Calculations on hexagonal FeSe in P63/mmc with PET-OMat-S (machine-learned potential) yield a volume of 17 Å³/atom. Experimentally, it has a volume of 17.06 Å³/atom (diffraction).

Calculations on InScY2Zn8 in Pmm2, No. 25 with GGA-PBE yield a volume of 19 Å³/atom.

Calculations on ordered Sn0.25Ge0.75O2 in Cmmm, No. 65 (uniaxially strained by +1.2% along [010]) with HSE06@PBE yield a calculated smallest direct gap of 2.918 eV.

Calculations on an isolated sheet of ordered WSe1.5S0.5 with r2SCAN+rVV10 yield a hole mass (harmonic mean over directions) of 0.431 m_e.

Calculations on Ba2FeNbO6 in P4/mmm (-3% biaxial strain in the (110) plane) with DFT-LDA (remark: not the ground state) yield a calculated band gap of 0.0 eV.

Calculations on Rb2CdSnIBr5 in Pmmm with r²SCAN yield a density of states within about 0.2 eV of the Fermi level of 0.020 states/eV per atom.

Calculations on GaIn2Sb3 in Imm2, No. 44 with MACE-MPA-0 (machine-learned potential) (remark: without LO-TO splitting) yield a highest zone-center phonon frequency of 196 cm-1.

With GGA-PBEsol, we obtain for CO4Si in P21, No. 4 (+2.4% equibiaxial strain in (010)) a calculated smallest direct gap of 6.380 eV.

With GGA-PBE, we obtain for CuAu-I-type GaAs0.5Sb0.5 (uniaxially strained by +3% along [001]) (remark: doubtful) a mean transverse strain of -0.795 %.

Calculations on D022 TiAl3 in I4/mmm with rSCAN yield a density of states within about 0.2 eV of the Fermi level of 0.411 states/eV per atom and a mean Fermi velocity of 4.925 10⁵ m/s.

With GGA-PBEsol, we obtain for an isolated sheet of CoNiO4 (uniaxial strain of +2% parallel to the shortest primitive vector) a lattice constant a of 2.843 Å, a lattice constant b of 4.802 Å, a mean distance to the nearest neighbour of 1.852 Å, a height between the outermost atoms of 1.836 Å, a shortest distance from Ni to its first shell of neighbours of 1.857 Å and a longest distance from Ni to its first shell of neighbours of 1.871 Å.

Calculations on NiAs-type BiNi with SevenNet-l3i5 (machine-learned potential) yield a formation energy of 0.0 eV/atom. In the lab, it shows a formation enthalpy of -7.4 kJ/mol (298.15 K, solution calorimetry in liquid Bi).